Computed values

Crystal	Symmetry	System	Theory	Result	experimental value
ordered Mo0.5W0.5B4	P-1, No. 2	-	GGA-PBE	D(E) averaged from about 0.4 eV below to about 0.4 eV above EF 0.100 states/eV per atom	-
α-GeSe	Pnma	sheet, 1 layer	rev-vdW-DF2	calculated band gap 1.14 eV	GeSe (Pnma): band gap = 1.26 eV (nanostructure, 4 layers, diffuse reflectance)
TiCuAl4	I-4m2	-	DFT-LDA	D(E) averaged from about 0.4 eV below to about 0.4 eV above EF 0.416 states/eV per atom	-
C2 Ge1 Si2 Sn1(0 1 0) slab	Cm, No. 8	thickness t = 6.9 Å	GGA-PBEsol	conduction band minimum below the vacuum level 4.58 eV	-